Calculated properties

[PET-MAD-S 1.6 (machine-learned potential)] ordered Mg₀.₇₅Zn₀.₂₅O [Pm3̄m, #221], uniaxial [111] strain of +2.4%: volume = 10 Å3/atom
[optB88-vdW] CsCl-type ZrRh: volume = 18 Å3/atom; vs lab value: volume 17.24 Å³/atom (diffraction)
[PET-OMAD-S (machine-learned potential)] Sc2GaAl2N5 [R3m]: volume = 12 Å3/atom
[PBEsol] LaMn₂Si₂ [I4/mmm, #139], under biaxial strain of -1.5% in the (001) plane: volume = 16 Å3/atom; vs lab value: unstrained LaMn2Si2 (I4/mmm): volume 17.96 Å³/atom (diffraction)
[r2SCAN] HfO₂ [Pa3̄, #205]: volume = 11 Å3/atom; vs lab value: HfO2 (P21/c): volume 11.53 Å³/atom (diffraction)
[PET-OMat-S (machine-learned potential)] ZrPt2CoSi4 [Pm]: volume = 15 Å3/atom
[PET-OMat-S+D3(BJ) (machine-learned potential)] TiO2 [P3221]: volume = 20 Å3/atom; vs lab value: TiO2 (P42/mnm): volume 10.39 Å³/atom (diffraction)
[PBE] InAl₂N₃ [Cmc2₁, #36]: volume = 12 Å3/atom
[PBE+D3(BJ)] β-Sb2Te3 [C2/m]: volume = 31 Å3/atom; vs lab value: Sb2Te3 (R-3m): volume 31.97 Å³/atom (302 K, diffraction)
[MACE-MPA-0 (machine-learned potential)] CeRh₂P₂ [P4/nmm, #129]: volume = 17 Å3/atom
[PET-MAD-S 1.6 (machine-learned potential)] Au₂SnTe₃ [Imm2, #44]: volume = 33 Å3/atom
[GFN1-xTB (tight binding)] ordered GaP₀.₅As₀.₅ [R3̄m, #166]: volume = 19 Å3/atom
[optB88-vdW] YLuF₆ [P2/m, #10]: volume = 14 Å3/atom
[PET-MAD-S 1.6 (machine-learned potential)] Mg3Ir [P63/mmc]: volume = 18 Å3/atom; vs lab value: volume 18.43 Å³/atom (diffraction)
[PBEsol] Cd2SSe [P3m1], -3% biaxial strain in the (0001) plane: volume = 25 Å3/atom
[LDA] TiMoCSn [Pmm2, #25]: volume = 17 Å3/atom